First-principles data

PBEsol predicts that CuAuY$_2$ in Fm$\bar{3}$m has a formation energy of -0.57 eV per atom.
PBEsol predicts that In$_3$Sc$_5$ in Cmmm has a formation energy of -0.39 eV per atom.
B1WC predicts that LiSb$_3$O$_4$Br$_2$ in Amm2 has a volume of 16.8 Å³ per atom.
r²SCAN gives Ag$_4$HfSc$_3$ in I4/mmm (I4/mmm-ordered, unlike-pair fraction 42%) a density of 7.792 g/cm³, a mean distance to the nearest neighbour of 2.939 Å, a lattice constant a of 4.847 Å and a lattice constant c of 27.02 Å.
PBEsol predicts that MoCuO$_4$-III ((001) in-plane biaxial strain of +1%) has a density of states within about 0.4 eV of the Fermi level of 0.335 states/eV per atom and a largest spin moment on one atom of 0.000 μB.
HSE06 predicts that Co$_2$UGe$_2$ in I4/mmm ((001) in-plane biaxial strain of +0.8%) (remark: doubtful) has a volume of 17.0 Å³ per atom. Experiment gives unstrained Co2UGe2 (I4/mmm) a volume of 15.81 Å³/atom (diffraction).
PET-OMat-S (machine-learned potential) predicts that In2Al2As3Sb in R3m has a volume of 28.0 Å³ per atom.
SevenNet-l3i5 (machine-learned potential) predicts that AlPt in R$\bar{3}$m has a shear modulus (Hill average) of 23.14 GPa, a Young's modulus (Hill average) of 66.37 GPa, an elastic constant C11 of 170.3 GPa, an elastic constant C12 of 152.5 GPa, an elastic constant C13 of 141.4 GPa and an elastic constant C33 of 362.9 GPa.